{"formula": "ordered Hf1.5Ti0.5BiP", "sg": "P3m1", "xc": "rev-vdW-DF2", "N(E) within ~0.2 eV of E_F [states/eV per atom]": 0.301}
{"formula": "manganese disulfide", "sg": "R-3m", "case": "+3.6% biaxial strain in the (0001) plane", "xc": "N12", "N(E) within ~0.2 eV of E_F [states/eV per atom]": 0.326, "Fermi-surface average of v_F [10⁵ m/s]": 1.748, "spin polarization P close to the Fermi level [%]": -64.25, "largest atomic spin magnetic moment [μ_B]": 2.880, "measured": "unstrained MnS2 (pyrite, Pa-3): ordered moment 5 μB (for Mn)"}
{"formula": "Nb2CrCu", "sg": "Fm-3m", "xc": "r2SCAN meta-GGA", "N(E) within ~0.2 eV of E_F [states/eV per atom]": 0.793, "arithmetic mean of the Voigt and Reuss shear moduli [GPa]": 41.91, "polycrystalline Young's modulus (Hill) [GPa]": 117.5, "c11 [GPa]": 248.5, "c12 [GPa]": 174.2, "c44 [GPa]": 45.42}
{"formula": "TaZrCN", "sg": "R3m", "xc": "HSE06 hybrid DFT", "N(E) within ~0.2 eV of E_F [states/eV per atom]": 0.250, "Fermi-surface average of v_F [10⁵ m/s]": 8.706}
{"formula": "BaMn2Bi2", "sg": "I4/mmm", "case": "at 0.5 GPa", "xc": "SOGGA", "N(E) within ~0.2 eV of E_F [states/eV per atom]": 0.158, "largest atomic spin magnetic moment [μ_B]": 3.667, "measured": "BaMn2Bi2 (I4/mmm): ordered moment 3.83 μB (for Mn, at 4 K, by neutron diffraction, on a single crystal)"}
{"formula": "Ti6GaAs2", "sg": "P-62m", "xc": "r2SCAN+SOC", "N(E) within ~0.2 eV of E_F [states/eV per atom]": 0.399}
{"formula": "Co2AlSi2", "sg": "P-3m1", "case": "+3% biaxial strain in the (0001) plane", "xc": "DFT-LDA", "N(E) within ~0.2 eV of E_F [states/eV per atom]": 0.329, "E_strained − E_unstrained [meV atom⁻¹]": 24.29, "average in-plane normal stress (+ tensile, − compressive) [GPa]": 10.43}
{"formula": "Nb2WSi6", "sg": "C222", "case": "on the lattice of V2WSi6", "xc": "DFT (PBEsol)", "N(E) within ~0.2 eV of E_F [states/eV per atom]": 0.325}
{"formula": "Rh2ZnIn", "sg": "P4/mmm", "case": "+2% biaxial strain in the (110) plane", "xc": "DFT-LDA", "N(E) within ~0.2 eV of E_F [states/eV per atom]": 0.345, "Fermi-surface average of v_F [10⁵ m/s]": 5.775, "E_strained − E_unstrained [meV atom⁻¹]": 12.34, "average in-plane normal stress (+ tensile, − compressive) [GPa]": 6.421}
{"formula": "HfGa5", "sg": "Cmmm", "xc": "LAK", "N(E) within ~0.2 eV of E_F [states/eV per atom]": 0.357}
{"formula": "BaRhCu2", "sg": "R3m", "xc": "DFT-LDA", "N(E) within ~0.2 eV of E_F [states/eV per atom]": 0.498, "Fermi-surface average of v_F [10⁵ m/s]": 5.021}
{"formula": "CdY2ScN", "sg": "P4/mmm", "case": "on the lattice of MgY2ScN", "xc": "r2SCAN+D3(BJ)-ATM", "N(E) within ~0.2 eV of E_F [states/eV per atom]": 0.618}
{"formula": "HfTiMnCo", "sg": "P4mm", "xc": "r2SCAN+rVV10", "N(E) within ~0.2 eV of E_F [states/eV per atom]": 0.430, "Fermi-surface average of v_F [10⁵ m/s]": 3.136}
{"formula": "Hf2ZrN", "sg": "Cmmm", "case": "-1.2% uniaxial strain along [010]", "xc": "HSE06 hybrid DFT", "N(E) within ~0.2 eV of E_F [states/eV per atom]": 0.312, "Fermi-surface average of v_F [10⁵ m/s]": 5.148, "E_strained − E_unstrained [meV atom⁻¹]": 1.828, "uniaxial stress σ (positive in tension) [GPa]": -2.761}
{"formula": "TaSi2C3", "sg": "P3m1", "xc": "SCAN", "N(E) within ~0.2 eV of E_F [states/eV per atom]": 0.350}
{"formula": "ordered In0.5Ga0.5BAs2", "sg": "Amm2", "case": "on the lattice of InGaB2P4", "xc": "r2SCAN meta-GGA", "N(E) within ~0.2 eV of E_F [states/eV per atom]": 0.011}
{"formula": "MgTiIrPt", "sg": "I-4m2", "xc": "DFT-LDA", "N(E) within ~0.2 eV of E_F [states/eV per atom]": 0.307, "Fermi-surface average of v_F [10⁵ m/s]": 6.067}
{"formula": "SrAu2Zn2", "sg": "I4/mmm", "xc": "WC", "N(E) within ~0.2 eV of E_F [states/eV per atom]": 0.419}
{"formula": "VWRhPt", "sg": "Pmmm", "case": "+1.5% shear strain between [100] and [001]", "xc": "HSEsol", "N(E) within ~0.2 eV of E_F [states/eV per atom]": 0.384, "Fermi-surface average of v_F [10⁵ m/s]": 7.456, "E_strained − E_unstrained [meV atom⁻¹]": 1.907, "τ_shear [GPa]": 2.958}
{"formula": "WRu", "sg": "R3", "xc": "DFT (PBEsol)", "N(E) within ~0.2 eV of E_F [states/eV per atom]": 0.939}
{"formula": "TiS", "sg": "P-6m2", "xc": "DFT-LDA", "N(E) within ~0.2 eV of E_F [states/eV per atom]": 0.220, "Fermi-surface average of v_F [10⁵ m/s]": 2.101}
{"formula": "FeGa2Si", "sg": "P6_3/mmc", "case": "on the lattice of FeAl2Si", "xc": "DFT (PBEsol)", "N(E) within ~0.2 eV of E_F [states/eV per atom]": 0.383}
{"formula": "Ta4W", "sg": "R-3m", "case": "-1.5% uniaxial strain along [11-20]", "xc": "r2SCAN+SOC", "N(E) within ~0.2 eV of E_F [states/eV per atom]": 1.039, "E_strained − E_unstrained [meV atom⁻¹]": 2.319, "uniaxial stress σ (positive in tension) [GPa]": -2.977}
{"formula": "MgYPdAg", "sg": "R3m", "case": "on the lattice of MgLaPdAg", "xc": "TM", "N(E) within ~0.2 eV of E_F [states/eV per atom]": 0.640, "Fermi-surface average of v_F [10⁵ m/s]": 5.214}
{"formula": "WGa", "sg": "Cmcm", "xc": "DFT-LDA", "N(E) within ~0.2 eV of E_F [states/eV per atom]": 0.638, "Fermi-surface average of v_F [10⁵ m/s]": 4.803}
{"formula": "ZrCu2In", "sg": "Pmmm", "xc": "DFT (PBEsol)", "N(E) within ~0.2 eV of E_F [states/eV per atom]": 0.558, "Fermi-surface average of v_F [10⁵ m/s]": 5.634, "arithmetic mean of the Voigt and Reuss shear moduli [GPa]": 35.22, "polycrystalline Young's modulus (Hill) [GPa]": 95.90, "Drude plasma energy ħω_p averaged over directions [eV]": 5.795, "ρ × λ (directional average) [10⁻¹⁶ Ω m²]": 9.534}
{"formula": "WPdPt", "sg": "Cmcm", "case": "+1.2% biaxial strain in the (100) plane", "xc": "r2SCAN meta-GGA", "N(E) within ~0.2 eV of E_F [states/eV per atom]": 0.583, "E_strained − E_unstrained [meV atom⁻¹]": 7.611, "average in-plane normal stress (+ tensile, − compressive) [GPa]": 6.635}
{"formula": "Ti2Si", "sg": "P4/nmm", "xc": "HSE06 hybrid DFT", "N(E) within ~0.2 eV of E_F [states/eV per atom]": 0.709}
{"formula": "Ga4BSb5", "sg": "R3m", "xc": "HSE06 hybrid DFT", "N(E) within ~0.2 eV of E_F [states/eV per atom]": 0.024}
{"formula": "MoAgZn2", "sg": "P4/mmm", "xc": "r2SCAN+SOC", "N(E) within ~0.2 eV of E_F [states/eV per atom]": 0.306, "Fermi-surface average of v_F [10⁵ m/s]": 7.614}
{"formula": "NbRu3Si4", "sg": "R3", "xc": "HSE06 hybrid DFT", "N(E) within ~0.2 eV of E_F [states/eV per atom]": 0.429, "arithmetic mean of the Voigt and Reuss shear moduli [GPa]": 102.7, "polycrystalline Young's modulus (Hill) [GPa]": 267.6, "c11 [GPa]": 383.8, "c12 [GPa]": 152.2, "c13 [GPa]": 128.6}
{"formula": "Zr2VMo2", "sg": "R-3m", "xc": "HSE06 hybrid DFT", "N(E) within ~0.2 eV of E_F [states/eV per atom]": 0.898}